First-principles data

Compound, Space group, System, observed, Theory, Result
LaOsGe3, I4mm, -, -, DFT (PBEsol), lattice constant a 4.414 Å; lattice constant c 10.11 Å; density 9.219 g/cm³; mean distance to the nearest neighbour 2.564 Å
SrMgPd2Zn, I-4m2, -, -, r2SCAN meta-GGA, lattice constant a 4.238 Å; lattice constant c 11.55 Å; density 6.244 g/cm³; mean distance to the nearest neighbour 2.751 Å
InAl2NAs2, Cm, at 8 GPa, -, r2SCAN meta-GGA, lattice constant a 12.41 Å; lattice constant b 3.647 Å; lattice constant c 5.162 Å; density 5.137 g/cm³; mean distance to the nearest neighbour 2.106 Å; shortest distance from N to its first shell of neighbours 1.859 Å
In4AlP4As, Imm2, -, -, HSE06 hybrid DFT, lattice constant a 4.132 Å; lattice constant b 4.143 Å; lattice constant c 29.30 Å; density 4.536 g/cm³; mean distance to the nearest neighbour 2.515 Å; shortest distance from Al to its first shell of neighbours 2.420 Å
MgPt2Si2, C2/m, -, -, r2SCAN meta-GGA, lattice constant a 5.489 Å; lattice constant b 6.850 Å; lattice constant c 4.811 Å; density 9.487 g/cm³; mean distance to the nearest neighbour 2.501 Å; β of the conventional cell 114.4 °
ordered In0.5Al0.5Cl3, C2, +1% (001) biaxial strain, -, HSE06+D3, lattice constant a 6.288 Å; lattice constant b 10.88 Å; lattice constant c 6.374 Å; density 2.852 g/cm³; mean distance to the nearest neighbour 2.358 Å; shortest distance from Cl to its first shell of neighbours 2.331 Å
tetragonal GeP, I4mm, -, "a = 3.544, c = 5.581 Å (powder, X-ray diffraction), density 4.9 g/cm³ (tetragonal high-pressure phase (distorted NaCl), quenched, X-ray density)", r2SCAN meta-GGA, lattice constant a 3.535 Å; lattice constant c 5.723 Å; density 4.810 g/cm³; mean distance to the nearest neighbour 2.384 Å
BiMoN3, Cmcm, -, -, DFT (PBEsol), lattice constant a 3.534 Å; lattice constant b 13.16 Å; lattice constant c 6.091 Å; density 8.134 g/cm³; mean distance to the nearest neighbour 1.932 Å
L12 PtPd3, -, -, -, r2SCAN meta-GGA, lattice constant a 3.912 Å; density 14.26 g/cm³; mean distance to the nearest neighbour 2.766 Å; shortest distance from Pd to its first shell of neighbours 2.766 Å; longest distance from Pd to its first shell of neighbours 2.766 Å
Al3AsSb2, P3m1, 2 GPa, -, r2SCAN meta-GGA, lattice constant a 4.212 Å; lattice constant c 10.33 Å; density 4.181 g/cm³; mean distance to the nearest neighbour 2.542 Å; shortest distance from As to its first shell of neighbours 2.444 Å; longest distance from As to its first shell of neighbours 2.532 Å
Ti6O, P-31m, [0001] axis strained uniaxially by +2.4%, "unstrained Ti6O (P-31m): a = 5.13, c = 4.74 Å (diffraction)", r2SCAN meta-GGA, lattice constant a 5.077 Å; lattice constant c 4.840 Å; density 4.659 g/cm³; mean distance to the nearest neighbour 2.099 Å; shortest distance from O to its first shell of neighbours 2.099 Å; longest distance from O to its first shell of neighbours 2.099 Å
AuSn2, Pnnm, +3% biaxial strain in the (010) plane, "unstrained AuSn2 (Pbca): density 10.168 g/cm³ (296.9 K, specific gravity of alloy at this composition)", r2SCAN meta-GGA, lattice constant a 5.606 Å; lattice constant b 6.714 Å; lattice constant c 4.125 Å; density 9.291 g/cm³; mean distance to the nearest neighbour 2.748 Å; shortest distance from Au to its first shell of neighbours 2.748 Å
pyrite-type SnO2, Pa-3, -, "SnO2 (tetragonal, P42/mnm): density 6.85 g/cm³ (298 K)", HSE06 hybrid DFT, lattice constant a 5.087 Å; density 7.606 g/cm³; mean distance to the nearest neighbour 2.077 Å; mean distance from Sn to its 6 nearest neighbours 2.077 Å
Rb3MoO3F3, R3, -, -, HSE06 hybrid DFT, lattice constant a 6.503 Å; lattice constant c 15.91 Å; density 3.910 g/cm³; mean distance to the nearest neighbour 2.173 Å
Cs2Na3LiF6, C2, -, -, r2SCAN meta-GGA, lattice constant a 5.948 Å; lattice constant b 11.08 Å; lattice constant c 5.950 Å; density 3.876 g/cm³; mean distance to the nearest neighbour 2.244 Å; β of the conventional cell 95.23 °
IrAsTe, Pmn21, +1% biaxial strain in the (100) plane, "unstrained IrAsTe (pyrite-type derivative): density 11.19 g/cm³ (298 K, X-ray density)", r2SCAN meta-GGA, lattice constant a 3.913 Å; lattice constant b 5.117 Å; lattice constant c 6.272 Å; density 10.44 g/cm³; mean distance to the nearest neighbour 2.552 Å; shortest distance from As to its first shell of neighbours 2.506 Å
Sn3S4Se2, C2/m, [010] axis strained uniaxially by -1.5%, -, r²SCAN+D3(BJ), lattice constant a 13.92 Å; lattice constant b 3.661 Å; lattice constant c 8.843 Å; density 4.915 g/cm³; mean distance to the nearest neighbour 2.590 Å; shortest distance from Se to its first shell of neighbours 2.666 Å
YRhH6, R-3m, -, -, r2SCAN meta-GGA, lattice constant a 4.425 Å; lattice constant c 11.63 Å; density 4.998 g/cm³; mean distance to the nearest neighbour 1.730 Å
CuAlTe2, I-42d, at 1.5 GPa, "CuAlTe2 (chalcopyrite, I-42d) at ambient pressure: a = 5.976, c = 11.8 Å (298 K), density 5.5 g/cm³", DFT (PBEsol), lattice constant a 5.949 Å; lattice constant c 11.85 Å; density 5.475 g/cm³; mean distance to the nearest neighbour 2.551 Å; shortest distance from Te to its first shell of neighbours 2.529 Å; longest distance from Te to its first shell of neighbours 2.618 Å
KRhSe2, R3m, +3% (0001) biaxial strain, -, HSE06 hybrid DFT, lattice constant a 3.934 Å; lattice constant c 21.23 Å; density 5.250 g/cm³; mean distance to the nearest neighbour 2.726 Å; shortest distance from Se to its first shell of neighbours 2.548 Å; longest distance from Se to its first shell of neighbours 2.554 Å
Pt9CdIn2, P-3m1, -, -, r2SCAN meta-GGA, lattice constant a 5.676 Å; lattice constant c 6.940 Å; density 17.99 g/cm³; mean distance to the nearest neighbour 2.821 Å
Cd2GeSe4, I-42m, -, -, r2SCAN meta-GGA, lattice constant a 6.166 Å; lattice constant c 10.57 Å; density 5.067 g/cm³; mean distance to the nearest neighbour 2.451 Å; shortest distance from Se to its first shell of neighbours 2.367 Å; longest distance from Se to its first shell of neighbours 2.659 Å
ordered Mg0.5Hg0.5GeAs2, I-4, -, -, r2SCAN meta-GGA, lattice constant a 5.963 Å; lattice constant c 11.24 Å; density 5.568 g/cm³; mean distance to the nearest neighbour 2.490 Å; shortest distance from As to its first shell of neighbours 2.443 Å; longest distance from As to its first shell of neighbours 2.654 Å
HfPd6Zn, P4/mmm, +0.75% (001) biaxial strain, -, r2SCAN meta-GGA, lattice constant a 3.974 Å; lattice constant c 7.722 Å; density 12.01 g/cm³; mean distance to the nearest neighbour 2.759 Å; shortest distance from Hf to its first shell of neighbours 2.793 Å; longest distance from Hf to its first shell of neighbours 2.810 Å